DFT results

LDA (VWN) run on tetragonal SnCu2Ag (space group #119) finished: near-Fermi-level density of states (DOS, window half-width ≈ 0.2 eV) = 0.286 states/eV per atom, Fermi-surface average of vF = 9.295 10⁵ m/s
GGA-PBEsol run on tetragonal Zn4Au2Pt3Rh3 (space group #139), ε = -2.4% along [001], all other strain components zero (remark: without LO-TO splitting) finished: highest-frequency Γ mode without LO–TO splitting = 259 cm-1
r²SCAN run on rhombohedral ZnCu3Y2 (space group #166), cell parameters taken from Y2Ir3Zn finished: near-Fermi-level density of states (DOS, window half-width ≈ 0.2 eV) = 0.613 states/eV per atom, ħω_p (directional average) = 4.556 eV, in-plane Drude plasma frequency = 4.245 eV, Drude plasma frequency for light polarized along c = 5.123 eV, (ρλ)_avg over directions = 12.23 10⁻¹⁶ Ω m², ρ0λ within the basal plane = 13.73 10⁻¹⁶ Ω m²
GFN1-xTB (tight binding) run on GeBi2Te4 (space group R-3m), -1.5% uniaxial strain along [0001], other dimensions held (remark: without LO-TO splitting) finished: highest-frequency Γ mode without LO–TO splitting = 178 cm-1; vs measured: unstrained GeBi2Te4 (R-3m): highest zone-centre phonon = 152 cm⁻¹ (single crystal, 300 K, Raman scattering)
optB88-vdW run on rhombohedral PbBaSe2 (space group #166) finished: formation enthalpy = -1.50 eV atom⁻¹
HSE run on trigonal V2TaSiC4 (space group #156), 4.5 GPa finished: near-Fermi-level density of states (DOS, window half-width ≈ 0.2 eV) = 0.167 states/eV per atom
SevenNet-0 (machine-learned potential) run on Hf3ZrN3 (space group R3m) finished: lowest ω_opt(Γ) (< 0 if imaginary) = 53.56 cm-1
GGA-PBEsol run on rhombohedral Mo4Ti (space group #166) (remark: without LO-TO splitting) finished: highest-frequency Γ mode without LO–TO splitting = 284 cm-1
GGA-PBEsol run on tetragonal NiFe3Ti8 (space group #89), cell parameters taken from Zr8Fe3Ni finished: mean nearest-neighbour (NN) spacing = 2.623 Å, mean Ti-site bond distance (CN = 4) = 2.665 Å
MACE-MPA-0 (machine-learned potential) run on KTlS (space group P3m1) finished: K0 = 16 GPa
r²SCAN run on tetragonal Ni3Y2P4 (space group #115) finished: near-Fermi-level density of states (DOS, window half-width ≈ 0.2 eV) = 0.299 states/eV per atom
r²SCAN run on rhombohedral InYNa2I6 (space group #146) finished: electron band mass = 1.03 m0
PET-OMat-S (machine-learned potential) run on trigonal ordered GaP0.25As0.25Sb0.5 (space group #156) finished: volume per atom = 26.1 Å^3/atom
PET-OMat-S (machine-learned potential) run on rhombohedral Sc2Zn3O6 (space group #160) (remark: without LO-TO splitting) finished: highest-frequency Γ mode without LO–TO splitting = 668 cm-1
GGA-PBEsol run on tetragonal ScFrO2 (space group #122) finished: harmonic average of the effective mass of holes over crystal directions = 1.588 m0, arithmetic mean of the Voigt and Reuss shear moduli = 14.50 GPa, E_VRH = 39.75 GPa, elastic constant C11 = 93.36 GPa, elastic constant C12 = 28.72 GPa
r²SCAN run on monoclinic PbCaSr2S4 (space group #10) finished: lowest ω_opt(Γ) (< 0 if imaginary) = 55.26 cm-1, average high-frequency dielectric constant = 5.403, direction-averaged n(0) = 2.324
LDA+SOC run on BaSr3O4 (space group Pm-3m), -2% biaxial strain in the (001) plane finished: lowest ω_opt(Γ) (< 0 if imaginary) = -86.94 cm-1
DFT-LDA run on monoclinic InPdIr (space group #12) (remark: doubtful: it includes the strain energy of another functional's geometry) finished: formation enthalpy = -0.08 eV atom⁻¹
r²SCAN run on trigonal CrAu2O2 (space group #164), (0001) plane strained biaxially by -0.5% finished: lowest ω_opt(Γ) (< 0 if imaginary) = 14.30 cm-1
LAK run on orthorhombic Mo3Nb (space group #71) finished: theoretical electronic band gap = 0.00 eV
GGA-PBEsol run on rhombohedral ordered Sc0.4In0.4Al0.2N (space group #166), 1.5 GPa (remark: without LO-TO splitting) finished: highest-frequency Γ mode without LO–TO splitting = 666 cm-1
r2SCAN+D3(BJ) run on orthorhombic ordered Mg0.75Cd0.25O (space group #47), ε = +1.5% along [100], all other strain components zero finished: static dielectric constant ε0 = 16.5
r²SCAN run on fluorite CdF2 (space group Fm-3m) finished: lowest ω_opt(Γ) (< 0 if imaginary) = 231.8 cm-1
r²SCAN run on cubic AuNb3 (space group #223) finished: volume per atom = 17.7 Å^3/atom; vs measured: volume = 17.56 Å³/atom (diffraction)